Simulation summary

Compound  Space group  Method  ΔE<sub>f</sub> [eV/atom]  measured
vacancy-ordered double perovskite Rb2SnCl6  Fm-3m  DFT (PBEsol)  -1.56  formation enthalpy = -1529 kJ/mol (powder, 298 K, solution calorimetry)